First-principles data

According to PBE, rock salt zirconium nitride (Fm-3m) has a cell length a of 4.596 angstrom, a calculated density of 7.199 g cm⁻³ and a mean nearest-neighbor separation of 2.298 angstrom. When it is measured, a = 4.585 Å (rocksalt, diffraction) and the density is 7.3 g/cm³ (rocksalt, X-ray density). At the PBEsol level, the Ba-Sr-Al compound BaSrAl8 (Cmmm) (+1.6% [100] uniaxial strain) shows an energy relative to the unstrained structure of 1.669 meV/atom and a uniaxial stress σ (positive in tension) of 1.462 GPa. At the PBEsol level, C3Ge2Si3Sn2 (R3m) shows an average DOS within approximately ±0.2 eV of the Fermi level of 0.168 states/eV per atom. According to PBE, Al2TaNbO8 (Pnc2) (+1.5% biaxial strain in the (100) plane) has a computed E_gap of 2.86 eV. According to HSE06, Mn6SSe4Te (P3m1) has a total magnetic moment per atom of 2.50 μB per atom. According to SCAN, MoVC2 (R-3m) has a formation enthalpy of -0.20 eV atom⁻¹. At the PBE+SOC level, CoTiNi2Ge4 (cobalt titanium nickel germanide) (Pm) (under biaxial strain of +3% in the (100) plane, other dimensions fixed) shows an average DOS within approximately ±0.2 eV of the Fermi level of 0.536 states/eV per atom. At the vdW-DF level, FMoP (P-6m2) shows a formation enthalpy of -0.69 eV atom⁻¹. According to PBE, Ge3Si (P-4m2) (uniaxial [100] strain of +1.5%, laterally clamped) has a mean nearest-neighbor separation of 2.461 angstrom, a shortest Ge nearest-neighbour distance of 2.448 angstrom and a maximum distance from Ge to its first-shell neighbors of 2.501 angstrom. According to WC, cementite (iron carbide) has a total magnetic moment per atom of 1.53 μB per atom. In experiments on it, the saturation moment per atom is 1.2 μB (cementite, 291 K, average per Fe atom at 18 C). At the PBEsol level, TiRuO3 (R3c) (+2% uniaxial strain along [0001]) shows an energy relative to the unstrained structure of 2.405 meV/atom and a uniaxial stress σ (positive in tension) of 4.049 GPa. According to PBE, Na2Au (I4/mcm) (remark: without LO-TO splitting) has a top zone-centre optical mode of 168 1/cm. According to PBEsol, F5Mn3O (P-1) (biaxially strained by +3% in the (001) plane) (remark: not the ground state) has a cell length a of 5.892 angstrom, a b lattice parameter of 5.919 angstrom, a cell parameter along the c axis of 7.480 angstrom, a calculated density of 4.075 g cm⁻³, a mean nearest-neighbor separation of 2.021 angstrom and a shortest O nearest-neighbour distance of 1.902 angstrom. At the PET-OMAD-S (machine-learned potential) level, NaNbSe2 (sodium niobium selenide) (P63/mmc) shows a bulk modulus B of 65 GPa. According to PBE, L12 TaIr3 (Pm-3m) has an elastic modulus C44 of 253.1 GPa, a VRH Poisson's ratio of 0.238, a longitudinal wave velocity of the polycrystalline aggregate of 5.386 km s⁻¹, a S-wave velocity of the polycrystalline material of 3.160 km s⁻¹ and a Debye temperature from elastic constants of 421.9 K. According to PBE, FeSi-type GeRu has an arithmetic mean of the Voigt and Reuss shear moduli of 78.37 GPa, a polycrystalline Young's modulus (Hill) of 204.2 GPa, an elastic modulus C11 of 235.6 GPa, an elastic modulus C12 of 141.3 GPa and an elastic modulus C44 of 110.2 GPa. At the PBEsol level, a sheet of lead(II) oxide (uniaxial Δa/a0 = +2% at fixed transverse dimensions, with a the shortest lattice vector) shows a computed E_gap of 2.49 eV. At the PBE level, Er2Cr2Mn2Ge5 (erbium chromium manganese germanide) (C2/c) shows a formation enthalpy of -0.30 eV atom⁻¹. According to PET-OMat-S (machine-learned potential), CaTiCl5 (calcium titanium chloride) (C2/c) (remark: without LO-TO splitting) has a top zone-centre optical mode of 327 1/cm. According to optB88-vdW, a sheet of WMoS4 (remark: doubtful) has a harmonic mean of the directional hole effective masses of 0.508 m0. According to HSE06@PBE, B5InN6 (P-62m) has a computed min. direct gap of 3.623 eV. According to PBE, La3Ni3Si7 (lanthanum nickel silicide) (Amm2) has a formation enthalpy of -0.76 eV atom⁻¹. According to r²SCAN+rVV10, AsBrW (P-6m2) has an average DOS within approximately ±0.2 eV of the Fermi level of 0.672 states/eV per atom. At the HSEsol level, silica (Ima2) (biaxially strained by +2% in the (001) plane) shows a computed min. direct gap of 7.344 eV. Experimentally, unstrained SiO2 (P42/mnm) has an optical gap of 8.75 eV (single crystal, 290 K, optical absorption threshold).